Task: estimate the r²SCAN result for Cs₄Ca₂MgZnAs₄ [I-42m].
Answer: highest zone-centre vibration of the computed cell 268.7 cm⁻¹ and energy of mixing from Cs2CaMgAs2 and Cs2CaZnAs2 in the P-4m2 structure 3.511 meV/atom

Q: What does HSE give for Ga2Al2BSb5 [R3m] (remark: doubtful: it includes the strain energy of another functional's geometry)?
A: The energy of formation is -0.03 eV/atom.

Task: estimate the PET-OMAD-S (machine-learned potential) result for CsSnSb [P3m1] (remark: doubtful: it relaxed to a cell whose proportions differ from the given one's by over 8%).
Answer: bulk modulus 21 GPa

Task: estimate the HSE result for Sc₄Se₃STe₂ [C2] (+2% biaxial strain in the (010) plane).
Answer: computed smallest direct gap 1.793 eV, energy relative to the unstrained cell 7.929 meV/atom and mean in-plane stress, positive in tension 2.333 GPa

Task: estimate the mBJ result for LiTiPtAl [F-43m].
Answer: computed band gap 1.11 eV

Task: estimate the DD-r2SCANH result for Ga₄Al₃PAs₆ [R3m].
Answer: computed smallest direct gap 1.880 eV

Q: What does LDA give for MgCd2ZnSe4 [R3m]?
A: The mean electron mass is 0.08 m_e.

Task: estimate the rVV10 result for VCu₃ [Pm-3m] (remark: without LO-TO splitting).
Answer: top optical phonon 246 cm-1

Q: What does r2SCAN+rVV10 give for PbCd₃SeTe₃ [Pmm2] (remark: doubtful)?
A: The hole mass (harmonic mean over directions) is 0.905 m_e.

Task: estimate the r²SCAN result for Sc₂YAlN₄ [P3m1] (on the lattice of Sc2InAlN4).
Answer: mean distance to the nearest neighbour 2.015 Å and mean distance from the Y site to its 4 nearest neighbours 2.193 Å

Q: What does r²SCAN give for SrCu₂ [I4₁/amd]?
A: The volume is 22.0 Å³/atom.

Task: estimate the RPA@PBEsol result for IrSF [P3m1] (remark: doubtful: it includes the strain energy of another functional's geometry).
Answer: energy of formation -0.80 eV/atom

In experiments on unstrained Fe3Ga (Fm-3m), the ordered moment is 2.5 μB (for Fe).
Task: estimate the TM result for D03 Fe₃Ga (+2.25% shear strain between [001] and [110]).
Answer: density of states within about 0.2 eV of the Fermi level 1.053 states/eV per atom, mean Fermi velocity 2.520 10⁵ m/s, spin polarisation near the Fermi level -54.23 % and largest spin moment on one atom 2.395 μB

Task: estimate the GGA-PBEsol result for TaRuCo [P63/mmc].
Answer: density of states within about 0.2 eV of the Fermi level 0.657 states/eV per atom

Task: estimate the GGA-PBEsol result for Ti2TaCN2 [Imm2].
Answer: phonon-limited resistivity at 300 K 15.9 μΩ cm

Task: estimate the HISS result for NiAs-type NbS (+2% uniaxial strain along [1-100], other dimensions held) (remark: without LO-TO splitting).
Answer: top optical phonon 386 cm-1

Task: estimate the GGA-PBEsol result for Al₄N₃Sb [Pmm2] (remark: without LO-TO splitting).
Answer: top optical phonon 672 cm-1

Task: estimate the WC result for Mg5ZnO6 [R32] (+0.5% biaxial strain in the (0001) plane).
Answer: energy relative to the unstrained cell 0.451 meV/atom and mean in-plane stress, positive in tension 1.250 GPa

Task: estimate the r²SCAN result for KLaSnF6 [P3].
Answer: mean electron mass 1.58 m_e

Q: What does GGA-PBEsol give for CdZnHg₂SeTe₃ [Cm]?
A: The bulk modulus is 45 GPa.

Q: What does HSE give for PbSi₂Ge₃ [Imm2] (remark: doubtful)?
A: The computed smallest direct gap is 0.465 eV.

Q: What does r²SCAN give for LaScO₃ [R3c]?
A: The lowest optical phonon at the zone centre (negative if imaginary) is 51.34 cm⁻¹.

Task: estimate the HSE result for Ga2GeSe [I-42d].
Answer: computed smallest direct gap 1.199 eV

Q: What does r2SCAN+D4 give for ZnAgCl₃ [P-31m] (remark: doubtful: it includes the strain energy of another functional's geometry)?
A: The energy of formation is -1.06 eV/atom.

Task: estimate the r²SCAN result for Ag2HgO4 [I41/a] (remark: doubtful: two programs disagree under PBEsol).
Answer: hole mass (harmonic mean over directions) 2.637 m_e

Q: What does LDA give for MgV2O2F8 [C2/m]?
A: The energy of formation is -3.07 eV/atom.

In the lab, unstrained MgSe (zinc blende, F-43m) shows a band gap of 4.05 eV (300 K).
Q: What does HSE give for zinc blende MgSe [F-43m] (-1.2% biaxial strain in the (111) plane)?
A: The computed band gap is 3.64 eV.

Task: estimate the r²SCAN result for InGaSTe₂ [Cc] (-1% biaxial strain in the (001) plane).
Answer: static permittivity 11.5

Q: What does MACE-MPA-0 (machine-learned potential) give for EuLaPt2Zn2 [P-3m1]?
A: The bulk modulus is 65 GPa.

Task: estimate the r²SCAN result for BaSrAgZn [R3m].
Answer: density 4.343 g/cm³, mean distance to the nearest neighbour 3.044 Å, lattice constant a 4.656 Å, lattice constant c 24.33 Å and mean distance from the Ag site to its 3 nearest neighbours 2.688 Å

Task: estimate the HSE result for Pd₇Sn [Fm-3m].
Answer: lowest optical phonon at the zone centre (negative if imaginary) 66.01 cm⁻¹

Q: What does r²SCAN give for YPb₂BiO₆ [C2/m] (on the lattice of YPb2SbO6)?
A: The mean distance to the nearest neighbour is 2.176 Å and the mean distance from the Bi site to its 6 nearest neighbours is 2.072 Å.